calciotantite (CaTa4O11), substitutional manganese on the tantalum site (Mn_Ta) by r2SCAN, against HSE06's band edges → donor level below the CBM 4.14 eV, acceptor level above the VBM 1.12 eV, trap depth of the deepest defect level, relative to the nearest band edge 1.96 eV
hafnium tungstate [P213, No. 198] by r2SCAN+rVV10 → formation enthalpy -2.7 eV/atom
MnNi3Ga [C2/c, No. 15], face: (1 5 -1) by a learned potential, on slabs that it relaxed and DFT didn't → area-weighted surface energy of the Wulff shape (MLIP-relaxed slabs, no DFT relaxation) 2.06 J/m^2, relative area of the predominant {hkl} family on the equilibrium crystal shape (ECS), from MLIP-optimized slabs without DFT reoptimization 26 %, flatness of the Wulff construction from slabs optimized with a machine-learned interatomic potential and not with DFT 1.01, equilibrium morphology elongation (slabs optimised with an ML potential, not with DFT) 1.004, Wulff shape sphericity (MLIP-relaxed slabs, no DFT relaxation) 0.95, percentage of total facet area on the {15−1} form of the equilibrium habit, from slabs relaxed by a machine-learned force field (MLFF) without DFT relaxation 26 %
La4MgTi3O12 [P-1] by HSE06 → total magnetic moment per atom 0.0 Bohr magnetons per atom
Sr2AlSbO6 [Fm-3m], (311) surface by r2SCAN+rVV10 → γ_surf 1.7 J/m^2
Na4ZrS4 [P42/nmc, No. 137] by r2SCAN+rVV10 → formation enthalpy -1.5 eV/atom
SbTe5 (001) [P2/m, No. 10] by r2SCAN+rVV10 → work function 4.8 eV
RbMoO2(AsO4) [Fddd, No. 70] by HSE06 → atomic volume 16 Å³ per atom
Zn3Se2S [Cc, No. 9] by r2SCAN → bulk modulus K 69 GPa
HfMoSb4 [Cm, No. 8] by HSE06 → theoretical VBM–CBM gap 0.0 eV
Cu2Nb8O21 [C2/m, No. 12] by HSE06 → theoretical direct band gap 2.30 eV, theoretical band-gap energy (incl. SOC) 2.26 eV, density ρ 5.93 g/cc, decomposition energy ΔE_d (compound minus competing phases) 36 meV atom⁻¹ [experimental value: band gap 1.65 eV (powder, UV-vis diffuse reflectance)]
AgTaF6 [Fm-3m], (100) surface by DD-RSH-CAM, as a correction to r2SCAN+rVV10 → DD-RSH-CAM ionization potential 11.34 eV, electron affinity (EA) from the DD-RSH-CAM hybrid functional 1.56 eV
CsAsSe3 [P21, No. 4] by QSGW with the vertex → fundamental gap from vertex-corrected quasiparticle self-consistent GW 2.70 eV, vertex-corrected QSGW direct band gap 2.70 eV
Na3ZrNbSi3O12 (010) [Cc, No. 9] by r2SCAN+rVV10 (remark: perhaps lowered by a distortion) → γ_surf 1.5 J/m^2
zinc telluride [P6422, No. 181], nickel interstitial defect (Ni_i) by the study of a defect in HSE06 (with r2SCAN+rVV10's lattice and size correction) → HSE06 donor ionization energy 0.45 eV, distance of the deepest charge transition level from the closer band edge, calculated with HSE06 0.45 eV
Zr3InN (001) [Cmcm, No. 63] by r2SCAN → γ_surf 1.8 J/m^2